Computed values

r²SCAN+U gives Mo₅HfY₁₈O₃₆ in P-3 (remark: the magnetic order is undecided) a net magnetic moment of 0.03 μB per atom.
DFT (r2SCAN) predicts that Y₄LiSi₃ in I4/mcm has a formation energy of -0.74 eV per atom.
DFT (r2SCAN) predicts that Au₈Pd₄Ca in I4/mmm has a bulk modulus of 127 GPa.
DFT (r2SCAN) gives cubic Laves phase Co₂Sc a largest atomic moment of 1.53 μB, a magnetisation of 0.60 T, a size of the spin polarisation at Fermi level of 61 % and a lead of parallel spins over the best other order of 72 meV per magnetic atom.
HSEsol gives GdBi7In8S24 in Cm a largest atomic moment of 6.98 μB and a magnetisation of 0.08 T.
DD-RSH-CAM with spin-orbit coupling predicts that Sr₃As₄ in Fdd2 has a computed band gap of 1.18 eV.
G₀W₀@r²SCAN gives B1 SrO (start: r²SCAN) a least direct gap by G0W0 from r2SCAN of 5.75 eV and an excess of the least direct gap over the band gap by G0W0 from r2SCAN of 0.13 eV. In experiments on it, the smallest direct gap is 5.79 eV (NaCl structure, 2 K, at X).
DFT (r2SCAN) gives Sn₂Hf₈Sc₂N₉ in P4/mmm a volume of 13.8 Å³ per atom.
DFT (r2SCAN) gives the (0 1 0) surface of Ir₆Rh₃Ni₂W₅ in Pm (spin polarisation off) a surface energy of 2.74 J/m².
DFT (r2SCAN) gives V₁₆SnS₂₄ in P-1 a mean surface energy of the equilibrium shape of 0.27 J/m², a share of the equilibrium shape on its main form of face of 69 %, a flatness of the equilibrium shape of 3.69, an elongation of the equilibrium shape of 1.6, a sphericity of the equilibrium shape of 0.61 and a formation energy of a 5 nm particle of -1.146 eV per atom.
r²SCAN+U gives W₂FeBa₃O₁₂ in C2/c a shear modulus of 24 GPa and a Young's modulus of 64 GPa.
hybrid DFT (HSE06) gives MgPH in C2 a computed least direct gap of 3.27 eV, a density of 1.80 g/cm³ and an energy above competing phases of 28 meV/atom.
DFT (r2SCAN) predicts that Mn5FeCr6N12 in P4/mmm has a volume of 9.0 Å³ per atom.
DFT (r2SCAN) predicts that rock-salt TaC in Fm-3m has a volume of 11.1 Å³ per atom. In experiments on it, the volume is 11.04 Å³/atom (diffraction).
DFT-PBEsol gives the (1 0 0) surface of Zr₂YO₅Cl in P2₁/c an ionization potential of 6.53 eV.
DFT (r2SCAN) gives W₂HgSe₂S₂ in P6₃/mmc a shear modulus of 23 GPa and a Young's modulus of 57 GPa.